First-principles data

ZnMn4FeN6 (C2/m), (010) surface | r2SCAN | work function: 3.73 eV
calcium manganese antimonide CaMnSb3 (Pbcm, orthorhombic), (0 1 0)-oriented surface | r2SCAN | work function: 4.08 eV
B3CuS4 (C2/m, monoclinic), (0 0 1)-oriented surface | r2SCAN | work function: 4.78 eV
alpha-FeSi2, (1 1 0)-oriented surface | r2SCAN | work function: 4.96 eV [measured: FeSi2 (Cmce): work function 4.7 eV (film, ultraviolet photoelectron spectroscopy)]
Zr-Re-Os compound Zr6ReOs2 (Cmcm, orthorhombic), (0 0 1)-oriented surface | r2SCAN | work function: 4.11 eV
AgNbSe3 (Pnma), (001) surface | r²SCAN+rVV10 | work function: 5.23 eV
MgBeBN (P-3m1), (01-12) surface | r2SCAN | work function: 3.33 eV
Ag5Br2Cl4 (R-3m, rhombohedral), (0001)-oriented surface | r²SCAN+rVV10 | work function: 6.89 eV
silver palladium aluminum oxide AgPdAl2O4 (R-3m, rhombohedral), (10-17)-oriented surface | r2SCAN | work function: 5.07 eV
Zr4BeB7 (P-6m2), (11-28) surface | r2SCAN | work function: 3.77 eV
LiTi3C2O2 (R-3m), (0001) surface | r2SCAN | work function: 1.42 eV
zirconium iridium antimonide Zr5IrSb3 (P63/mcm, hexagonal), (11-20)-oriented surface | r2SCAN | work function: 3.69 eV
rutile O2Pt (P42/mnm, tetragonal), (1 1 0)-oriented surface | r2SCAN | work function: 6.93 eV
potassium telluride K5Te (Pmmn, orthorhombic), (0 0 1)-oriented surface | r2SCAN | work function: 2.34 eV
Ta-Mo compound TaMo3 (Imma, orthorhombic), (1 1 4)-oriented surface | r2SCAN | work function: 4.55 eV
Nb2CH (R-3m, rhombohedral), (0001)-oriented surface | r2SCAN | work function: 4.54 eV
VRuB4 (Pmmn), (101) surface | r2SCAN | work function: 4.25 eV
Zr (R-3m, rhombohedral), (01-15)-oriented surface | r²SCAN+D4 | work function: 4.05 eV [measured: Zr (P63/mmc): work function 4.21 eV (polycrystal, thermionic)]
Ni-Cu-Al compound NiCu4Al5 (C2/m, monoclinic), (4 0 -1)-oriented surface, spin-unpolarized | r2SCAN | work function: 4.51 eV
Ti-Mo compound TiMo2 (P-3m1, trigonal), (21-30)-oriented surface | r²SCAN+rVV10 | work function: 4.30 eV
Mo3C2 (C2/m), (130) surface | LDA | work function: 4.58 eV
platinum sulfide PtS (P6222, hexagonal), (20-23)-oriented surface | r2SCAN | work function: 5.48 eV
molybdenum boride Mo2B (Fddd, orthorhombic), (0 1 0)-oriented surface | r2SCAN | work function: 3.84 eV
strontium tantalum vanadium oxide Sr4Ta3VO12 (P4/mnc, tetragonal), (1 0 0)-oriented surface | r2SCAN | work function: 2.80 eV
hcp Ag (P63/mmc), (10-11) surface | r2SCAN | work function: 4.24 eV [measured: Ag (phase not stated): work function 4.26 eV (relatively uncertain, photoemission)]
PaOs3B (Pm-3m), (111) surface | r²SCAN+rVV10 | work function: 4.82 eV
MgGe3P2 (I-4m2), (100) surface | r2SCAN | work function: 4.82 eV
aluminum titanium niobium nitride AlTi2Nb2N5 (I4/mmm, tetragonal), (1 1 0)-oriented surface | r2SCAN | work function: 2.88 eV
C2Hf3N2Ta (R-3m, rhombohedral), (01-18)-oriented surface | r2SCAN | work function: 2.65 eV
strontium nitride Sr2N (R-3m, rhombohedral), (10-17)-oriented surface | r2SCAN | work function: 2.31 eV
tungsten ruthenium boride WRuB4 (Pmma, orthorhombic), (1 0 2)-oriented surface | r2SCAN | work function: 4.79 eV
holmium platinum germanide HoPt7Ge2 (I4/mmm, tetragonal), (1 1 8)-oriented surface | r2SCAN | work function: 5.00 eV